Calculated properties

formula; symmetry; case; measured; theory; E_form [eV atom⁻¹]
CsSbAsS4; P-1; -; -; r²SCAN+rVV10; -0.60
AgAsS; Pca2₁, No. 29; -; -; r²SCAN+D4; -0.02
CuMg₂AlSe₄; I4̄2m, No. 121; -; -; r²SCAN+rVV10; -1.08
ordered Ga₀.₂₅Al₀.₇₅N; Cm, No. 8; -; -; r2SCAN; -1.38
IrSb₂; P2₁/c, No. 14; -; -; HSE06; -0.55
In₃Te₂Se₂; R3̄m, No. 166; -; -; rev-vdW-DF2; -0.36
laitakarite (Bi₄Se₃); -; -; -; optB86b-vdW; -0.27
WAl; Pm3̄m, No. 221; -; -; r2SCAN; 0.36
InTeS₂; R3̄m, No. 166; -; -; r2SCAN; -0.38
ZnBeTe₂; P4̄m2, No. 115; -; -; HSE06; -0.53
In3CrF6; R-3; -; -; r2SCAN; -2.35
Na3HgBi; P21/m; -; -; r²SCAN+rVV10; -0.40
ordered CdTe₀.₈S₀.₂; P3m1, No. 156; -; -; r²SCAN+rVV10; -0.54
La4InSb2; I-42d; -; -; r²SCAN+rVV10; -1.07
lithium hexafluorozirconate (Li₂ZrF₆); P3̄1m, No. 162; -; -; rev-vdW-DF2; -3.55
Ni; Fm-3m; -; -; r2SCAN; 0.00
MnRhSi; Pnma; -; -; r2SCAN; -0.72
Ta₈Al; R3̄, No. 148; -; -; r²SCAN+D4; -0.03
CsLi₂P; Pmmn, No. 59; -; -; r²SCAN+rVV10; -0.66
Sr₃Nb₂O₈; R3̄m, No. 166; -; -; HSE06; -2.97
M'-yttrium tantalate; P2/c, No. 13; -; formation enthalpy -2067 kJ/mol (M' monoclinic, powder, 298 K, oxide melt solution calorimetry with literature oxide enthalpies); HSE06; -3.40
La₂PtCu₃; Imm2, No. 44; -; -; PBEsol; -0.43
NdB; Cmcm, No. 63; -; -; r2SCAN; -0.38
Sr₃W₂O₉; R3̄c, No. 167; -; -; r2SCAN; -2.87
Y₄N₃; R3̄m, No. 166; -; -; r2SCAN; -1.66
Y₃GeN₂; P6₃/mmc, No. 194; -; -; r2SCAN; -1.53
Sc₄TaN₅; I4/m, No. 87; -; -; r2SCAN; -2.04
MgScAlO₄; R3m, No. 160; -; -; r2SCAN; -3.38
TiMo; Pm3̄m, No. 221; NSP calculation; -; r2SCAN; 0.00
Ba₃W₂O₉; C2/c, No. 15; -; -; HSE06; -2.70
Sr₄HfO₆; R3̄c, No. 167; -; -; r2SCAN; -3.22
ordered MgSe₀.₂S₀.₈; R3̄m, No. 166; -; -; r²SCAN+rVV10; -1.65